DFT results

At the LDA level, the SnGe₄STe₄ (010) surface in Cm (8.4 Å thick film) shows an ionization potential (IP) of 5.05 eV. At the PBE level, SrFe₂As₂ in I4/mmm (remark: doubtful) shows a volume of 18.4 Å^3/atom. As measured, it has a volume of 19.04 Å³/atom (diffraction). At the r²SCAN level, Bi substituting for Ta in TaNbN2 in P-6m2 (1 in 9) shows an energy of substitution of 6.70 eV. At the PBEsol level, the N_Ge defect in Si₄GeC₃ in P4̄3m (substitution level 1/4) shows a mean density of states in a window of roughly ±0.4 eV centred on EF of 0.054 states/eV per atom. At the PBEsol level, the Ti_Hf× defect in Ti₂HfCN₂ in I4/mmm (supercell size: 30 atoms) shows a mean radial shift ⟨Δr⟩ of the defect's first neighbours (negative if inward) of -0.043 Å and a maximum atomic displacement in the host lattice of 0.078 Å. At the PBEsol+D3 level, Sn₃GeSi₄C₈ in R3m shows a theoretical band-gap energy of 0.80 eV. At the HSE06 level, the PbSnSe₂ (100) surface in P4/nmm (8.7 Å thick film) shows a theoretical lowest direct band-gap energy E_dir of 1.375 eV. According to r²SCAN, ZnO in F4̄3m has a volume of 11.9 Å^3/atom. In the lab, ZnO (P63mc) shows a volume of 11.90 Å³/atom (298 K, diffraction). According to LDA, the (11-20) surface of wurtzite AlSb in P63mc (13.0 Å film) has an ionization potential (IP) of 5.13 eV. In the lab, AlSb (F-43m) shows an ionisation energy of 5.2 eV. At the RPBE level, a (0001) film of InAl3 (about 8 Å thick) (remark: doubtful) shows a mean density of states in a window of roughly ±0.2 eV centred on EF of 0.526 states/eV per atom. According to PBEsol, the (010) surface of TiMo2S4 in C2/m (4.7 Å film) has a mean density of states in a window of roughly ±0.2 eV centred on EF of 0.442 states/eV per atom. At the PBE level, the Sn_Al defect in PtCuAl₄ in I422 (substitution level 1/16) (remark: doubtful: it includes the strain energy of another functional's geometry) shows an energy of substitution of 0.58 eV.